At the HSE06 level, a neutral vacant Pt site (VPt) (next to 4 In, 6 Pd and 2 Pt) in PtPdIn (C2/m, #12) (36-atom host supercell, chemical potentials taken from the elemental phases) (remark: doubtful: it includes the strain energy of another functional's geometry) shows an E_form of 1.03 eV. At the r2SCAN level, vanadium-site Cr (Cr_{V}) (site 1 of 4) in ordered Zr0.25Ti0.75V2 (P3m1, #156) (sublattice concentration 1/24) shows an electronic DOS in a window of about ±0.4 eV centered on the Fermi energy of 1.728 states/eV per atom. At the mBEEF level, Cu substituting for Ni in delta-Al3Ni2 (P-3m1) (1 in 18) (remark: doubtful: it includes the strain energy of another functional's geometry) shows a substitutional energy of 0.86 eV. According to HSE06, the V3W3Mo2(010) surface (Immm, #71) (10.9 Å thick layer) has a calculated band gap Eg of 0.00 eV. At the B3PW91 level, Ti-site Lu (LuTi) in half-Heusler TiPtGe (F-43m, #216) (sublattice concentration 1/8) shows a calculated max. energy gap near EF of 1.304 eV and a calculated highest occupied to lowest unoccupied eigenvalue gap of 0.000 eV. At the r2SCAN level, a neutral vacant Hg site (VHg) (site 2 of 3) in Cd2Hg3ZnSe6 (P3m1, #156) (36 atoms per supercell) (remark: doubtful: the moment doesn't fit the electron count, so bands are partly filled on this k-mesh) shows a M_tot per cell of 0.792 μ_B and a largest local magnetic moment (spin contribution) of 0.098 μ_B. At the r2SCAN level, the Ru4RhAl5(101) surface (P4/mmm, #123) (8.7 Å thick layer) shows an E_vac − EF of 3.94 eV. At the r2SCAN level, Co-site Ni (NiCo) in D019 WCo3 (P63/mmc, #194) (sublattice concentration 1/18) (remark: doubtful: it includes the strain energy of another functional's geometry) shows a substitutional energy of -0.10 eV. According to r2SCAN, the (001) surface of IrPTe (Pbca) (12.2 Å film) has a calculated band gap Eg of 0.76 eV. At the vdW-DF2 level, a neutral Pd vacancy in NbPd4 (I4/m) (40-atom cell, Nb-rich) (remark: doubtful: it includes the strain energy of another functional's geometry) shows an E_form of 0.15 eV. According to HSE06, Zn-site Al (AlZn) (site 5 of 6) in Cd2Zn6S5Te3 (P3m1, #156) (sublattice concentration 1/18) (remark: doubtful: it includes the strain energy of another functional's geometry) has a substitutional energy of 1.10 eV. According to r2SCAN, the (010) surface of Pd2AsTe (P21/c) (9.7 Å film) has a mean NN distance of 2.515 Å, a slab thickness d between the centres of the outermost atoms of 8.768 Å and a min. internuclear distance of 2.419 Å. According to SOGGA, the Hf4O(110) surface (Fdd2, #43) (14.9 Å thick layer) has a calculated band gap Eg of 0.00 eV. According to HSE06, O-site S (SO) (next to 6 Sr) in ordered Sr0.75Ca0.25O (Pm-3m, #221) (sublattice concentration 1/16) (remark: doubtful: it includes the strain energy of another functional's geometry) has a substitutional energy of 2.79 eV. At the PBEsol level, Li2MgZrS4 (P2/m, #10) shows an E_form of -1.52 eV atom⁻¹. At the EAM (force field) level, Ti2Co3Cu3 (Fmmm, #69) (remark: doubtful: it relaxed to a cell whose proportions differ from the given one's by over 8%) shows a polycrystalline shear wave velocity of 2.357 km/s and a θD from elastic constants of 336.8 K. At the LDA level, the Mg6MnGa2(10-10) surface (P-62m, #189) (13.9 Å thick layer) (remark: not the ground state) shows an electronic DOS in a window of about ±0.2 eV centered on the Fermi energy of 0.682 states/eV per atom and a largest local magnetic moment (spin contribution) of 3.417 μ_B. At the PBEsol level, a (110)-cut slab of Ti3V (~11 Å thick, outermost Ti replaced by Hf) shows a mean NN distance of 2.639 Å, an out-of-plane distance between the outermost atoms of 9.676 Å and a separation between a replacement atom and the closest atom in the rest of the thin film of 2.725 Å. At the HSE06+D3 level, a sheet of ZrSe2 (P63mc) (4 layers) shows an electron effective mass of 0.38 m₀. According to HSE06, the Fe2Ga3(0001) surface (P-3m1, #164) (19.5 Å thick layer) has a calculated band gap Eg of 0.00 eV. According to PBEsol, ZnSnAsSb (Cc, #9) has an average distance d_avg from As to the 4 nearest atoms of 2.544 Å. According to PBEsol, the (100) surface of TiNb (P4/nmm) (13.0 Å film) has an E_vac − EF of 3.60 eV. At the r2SCAN level, FeZn2Al6 (P-62m, #189) shows a lattice constant a of 7.090 Å, a cell parameter along the c axis of 3.007 Å, a density of 4.421 g/cm^3, a mean NN distance of 2.520 Å and an average distance d_avg from Al to the 8 nearest atoms of 2.679 Å. According to HSE12s, BaZrN2 (P4/nmm, #129) has a calculated minimum vertical band gap of 2.192 eV. Measurements on it find a smallest direct gap of 1.99 eV (298 K, diffuse reflectance). At the PET-OMat-S (machine-learned potential) level, Nb4Co3Ni5 (Amm2, #38) shows a bulk modulus B0 of 195 GPa. At the r2SCAN level, Pt4CuAl3 (C2/m, #12) shows an electronic DOS in a window of about ±0.4 eV centered on the Fermi energy of 0.223 states/eV per atom. According to r²SCAN+rVV10+SOC, a neutral vacant S site (VS) (next to 2 Cd and 2 Zn) in Cd2ZnS2Se (R3, #146) (48 atoms per supercell) has a calculated max. energy gap near EF of 1.546 eV and a calculated highest occupied to lowest unoccupied eigenvalue gap of 1.546 eV. According to CAM-B3LYP, Sb substituting for Si in InSiS3 (P-31m) (1 in 6) has a calculated highest occupied to lowest unoccupied eigenvalue gap of 2.846 eV, a M_tot per cell of 1 μ_B and a largest local magnetic moment (spin contribution) of 0.177 μ_B. According to PBEsol, Ba2SrEuPd4Zn4 (C2/m, #12) has a volume per atom of 23.7 Å^3/atom. According to WC, the (010) surface of Mg2ZnSi (Amm2) (11.7 Å film) has an E_vac − EF of 3.64 eV. At the MACE-MPA-0 (machine-learned potential) level, Ga2Al3SbP4 (Cm) shows a polycrystalline longitudinal elastic wave velocity vl of 6.192 km/s, a polycrystalline shear wave velocity of 3.345 km/s and a θD from elastic constants of 394.9 K. According to PBEsol, the (110) surface of Co2NiB (I-4) (11.8 Å film) has a largest local magnetic moment (spin contribution) of 1.463 μ_B.